CsRbPdHgI6 in I-4m2
functional: DFT (PBE)
highest zone-center phonon frequency of the computed cell: 190.5 cm-1

SnCSi in P3m1, (11-20) surface, 5.5 Å film
functional: DFT (PBEsol)
computed band gap Eg: 0.0 eV

SbNbS4 in P2/m, two-dimensional crystal, 1 layer
functional: PBE+D3(BJ)
density of states within about 0.2 eV of the Fermi energy: 0.187 states/eV per atom

Li3Ga2 in R-3m, (0001) surface, 9.2 Å film
functional: DFT (PBEsol)
surface energy γ: 1.9 J m-2

AgP2BiSe6 in R-3, two-dimensional crystal, 3 layers
functional: HSE06@PBE
remark: doubtful
EA: 3.9 eV

GaAs
functional: PET-OMat-S+D3(BJ) (machine-learned potential)
average volume per atom: 23 Å^3/atom
measured: volume 22.59 Å³/atom (diffraction)

NaCl-type InP, (110) surface, 7.7 Å film
functional: rSCAN
WF: 5.0 eV
measured: InP (F-43m): work function 4.65 eV ((110) face)

Nb2SeS3Br4 in Cm, two-dimensional crystal, 1 layer
functional: PBE+D3(BJ)
computed band gap Eg: 1.4 eV

AgCuAl2 in Cm, (010) surface, 7.4 Å film
functional: PBE+D3(BJ)
remark: doubtful
density of states within about 0.2 eV of the Fermi energy: 0.258 states/eV per atom

ZrO2 in P42/nmc, (100) surface, 21.7 Å film
functional: HSE06@PBE
E_vac − E_VBM: 7.1 eV

BaPbN2C2S2Cl2 in Pm
functional: rev-vdW-DF2
remark: doubtful
hole conductivity effective mass (directional harmonic mean): 0.994 m_e

BeNi, thin (110)-oriented layer, about 11 Å thick, with Ga for the outermost Be
functional: DFT (PBEsol)
WF: 4.2 eV

pyrite-type ZnSe2, (110) surface, 9.0 Å film
functional: PBE+D3(BJ)
EA: 4.4 eV

CsRbPt3S4 in Fmm2, (110) surface, 5.5 Å film
functional: DFT (PBE)
E_vac − E_VBM: 3.3 eV

Ba3HfTi2O9 in P-3m1
functional: DFT (PBE)
E_form: -3.2 eV per atom

low cristobalite (SiO2), (001) surface, 8.6 Å film
functional: DFT-LDA
E_vac − E_VBM: 8.2 eV
measured: SiO2 (amorphous): ionisation energy 9.4 eV

Bi2Te3 in R-3m, two-dimensional crystal, 1 layer
functional: PBE0@PBE
EA: 3.9 eV
measured: Bi2Te3 (R-3m): electron affinity 5.2 eV

BaSrNb2O6 in P4/mmm
functional: DFT (PBE)
density of states within about 0.4 eV of the Fermi energy: 0.245 states/eV per atom

Zn2SeTe in P3m1, (11-20) surface, 6.2 Å film
functional: DFT-LDA
EA: 3.8 eV

KO4Br in I41/a
functional: optB88-vdW
computed maximum bandgap in the neighbourhood of the Fermi energy: 3.266 eV
computed energy gap between occupied and unoccupied states: 3.266 eV

Ga2AlSbAs2 in Imm2, (010) surface, 6.3 Å film
functional: DFT (PBE)
surface energy γ: 0.6 J m-2

TaMoS4 in P-6m2, As substituting for S (next to 3 Ta), 1 in 16
functional: DFT-LDA
density of states within about 0.4 eV of the Fermi energy: 0.374 states/eV per atom

NiAgCu2Al2 in P4mm, Li incorporated on the Ni sublattice, 1 in 4
functional: PET-OMat-S (machine-learned potential)
substitution energy: 0.3 eV

Zr3TiN2 in Amm2
functional: r2SCAN meta-GGA
density of states within about 0.2 eV of the Fermi energy: 0.463 states/eV per atom